Simulation summary

Compound & Symmetry & Case & Functional & Remark & Result & measured \\
\hline
LiHgZn2BS5 & P1 & P on S's site & the study of a defect (r2SCAN+rVV10, along one configuration coordinate) & - & room-temperature width of the acceptor's emission band 0.39 eV; defect's Huang-Rhys factor 11.8 & - \\
tetragonal Ta3Tl3O10 & No. 141 & - & r2SCAN & - & net magnetic moment 0.00 μB/atom & - \\
hexagonal K2Si4O9 & No. 176 & - & HSEsol & - & net magnetic moment 0.00 μB/atom & - \\
tetragonal MgCsP & No. 129 & - & HSE06 & - & calculated least direct gap 2.01 eV & - \\
tetragonal AcSi2 (105) surface & No. 141 & - & r2SCAN+rVV10 & - & surface energy 0.89 J/m2 & - \\
Ba3B12Se2 & I4/mmm & - & r2SCAN & - & net magnetic moment 0.00 μB/atom & - \\
tetragonal Cu2NiTi & No. 139 & - & r2SCAN & - & mean energy of a set of vacancies 1.34 eV & - \\
orthorhombic ZnCdSiO4 & No. 62 & - & r2SCAN & - & formation energy -2.14 eV/atom & - \\
hexagonal Pb2Hf3C2 & No. 187 & - & r2SCAN & - & formation energy -0.74 eV/atom & - \\
CuIn5S8 & R-3m & - & HSEsol & - & calculated band gap 1.40 eV & CuIn5S8 (alloy, Fd-3m): band gap = 1.3 eV (optical absorption) \\
tetragonal AlPS4 & No. 112 & - & r2SCAN+rVV10 & - & calculated band gap 2.93 eV & - \\
rhombohedral WSb6O12 & No. 148 & - & HSE06 & - & calculated least direct gap 3.59 eV; calculated band gap with spin-orbit coupling 3.43 eV & - \\
K6FeSb5S12 & C2 & - & r2SCAN+rVV10 & - & formation energy -0.85 eV/atom & - \\
trigonal Ni33Cs2Ge15 & No. 164 & - & r2SCAN+rVV10 & the magnetic order is undecided & net magnetic moment 0.02 μB/atom & - \\
monoclinic VCuCaO4F & No. 15 & - & r2SCAN & - & largest atomic moment 0.71 μB; magnetisation 0.00 T; lead of parallel spins over the best other order -20 meV per magnetic atom & - \\
cubic Ti3Zn2Se2S6 & No. 212 & - & r2SCAN+rVV10 & - & density 3.91 g/cm³; energy above competing phases 118 meV/atom; cohesive energy 4.41 eV/atom & - \\